Computed values

CdZnTi2O6 (No. 146) by PBEsol (remark: doubtful) -> directionally averaged hole effective mass (harmonic mean) 1.705 m_0
L21 NiCo2Ge by WC -> net magnetic moment μ 0.5 μB per atom
TaNbN2 (No. 187), at 6 GPa by PBEsol -> volume 10 Å³ per atom
alarsite (aluminium arsenate) by SevenNet-l3i5 (machine-learned potential) -> stiffness matrix element C44 32.08 GPa
Sn2Si3 (No. 8), +1% (001) biaxial strain by PBEsol -> E(ε) − E(0) 1.854 meV/atom, ⟨σ_∥⟩ (tension positive) 1.160 GPa
Sr2TiHfO6 (P4mm) by LDA (remark: doubtful) -> directionally averaged hole effective mass (harmonic mean) 1.226 m_0
HgZnSTe (R3m) by optB86b-vdW -> average DOS within approximately ±0.2 eV of the Fermi level 0.063 states/eV per atom
MgGd2Ge2 (P4/mbm), +1% biaxial strain in the (100) plane, other dimensions held by PBEsol -> mean NN distance 2.773 Å, shortest center-to-vertex distance in the Gd coordination polyhedron 2.969 Å, largest Gd–ligand distance in the first coordination shell 3.812 Å
Cu2Cd2N (P4/mmm) by PBEsol -> average DOS within approximately ±0.2 eV of the Fermi level 0.356 states/eV per atom
Co2NiIn (No. 139) by PBE -> lattice parameter a 3.703 Å, c-axis length 7.693 Å, mass per unit volume 9.175 g cm⁻³, mean NN distance 2.618 Å, shortest center-to-vertex distance in the Ni coordination polyhedron 2.618 Å, largest Ni–ligand distance in the first coordination shell 2.670 Å
WMoS3Se (No. 156) by GW (G₀W₀@PBE) -> calculated smallest valence-to-conduction band gap at the same k-point 2.078 eV
FeNiGe2 (No. 26), under biaxial strain of -2.25% in the (001) plane, other dimensions fixed by PBE -> net magnetic moment μ 0.2 μB per atom
WO3 (Cmcm), +3% shear strain between [001] and [100] by PBE (remark: doubtful) -> directionally averaged hole effective mass (harmonic mean) 1.647 m_0
NaLiAu2Ge2 (No. 44), +2.4% (100) biaxial strain by r2SCAN -> largest Li–ligand distance in the first coordination shell 3.723 Å, (100) out-of-plane strain -2.609 %
HfSnS4 (No. 65) by r2SCAN -> largest S–ligand distance in the first coordination shell 2.650 Å
WReS4 (No. 187) by rSCAN -> average DOS within approximately ±0.2 eV of the Fermi level 0.379 states/eV per atom, spin polarization near E_F 73.17 %, largest atomic spin magnetic moment 0.736 Bohr magnetons
CoAg (No. 156) by PBEsol -> net magnetic moment μ 0.8 μB per atom
W2MoO9 (No. 65), -2% uniaxial deformation along [010] by HSE06@PBE -> calculated band gap E_g 1.9 eV
BiAsSTe2 (No. 160) by HSE06 -> calculated band gap E_g 0.3 eV
Ge4Si5C5 (No. 8), -3.6% strain along the [100] axis, no transverse cell relaxation by PBE -> average DOS within approximately ±0.4 eV of the Fermi level 0.150 states/eV per atom
MgZnO2 (No. 166), -2.25% strain along the [0001] axis, no transverse cell relaxation by r2SCAN (remark: without LO-TO splitting) -> highest-frequency Γ mode without LO–TO splitting 573 cm⁻¹
In5AlN6 (No. 115), +1.5% (001) biaxial strain by LDA -> volume 15 Å³ per atom
hexagonal FeTe (P63/mmc), -0.5% uniaxial strain along [0001] by PBEsol (remark: doubtful) -> avg. transverse strain ε_T 0.135 %
AuHgSn8 (No. 21) by PBE (remark: doubtful) -> average DOS within approximately ±0.2 eV of the Fermi level 0.363 states/eV per atom
BiMnF6 (Cmme) by PBE+U -> largest atomic spin magnetic moment 3.870 Bohr magnetons
ZrVSe4 (No. 7) by SevenNet-l3i5 (machine-learned potential) (remark: doubtful: it relaxed to a cell whose proportions differ from the given one's by over 8%) -> enthalpy of formation -0.8 eV atom⁻¹
Ti2CuAl (No. 47) by PET-MAD-S 1.6 (machine-learned potential) -> volume 15 Å³ per atom
MoCSi (I4mm), -0.8% biaxial strain in the (001) plane by PBEsol -> volume 11 Å³ per atom
Sn2ZrTiO6 (No. 99) by PBEsol -> electron effective mass m* 0.32 m_0
Li2SnMoO6 (R-3) by PBEsol0 -> calculated band gap E_g 4.5 eV
GeHfO4 (No. 65), -1.6% uniaxial deformation along [001] by PBE -> volume 11 Å³ per atom [observed: unstrained GeHfO4 (I41/a): volume = 10.34 Å³/atom (diffraction)]
Ag3Cd (No. 58), +0.5% (100) biaxial strain by PBEsol -> largest Ag–ligand distance in the first coordination shell 2.957 Å, (100) out-of-plane strain -0.507 %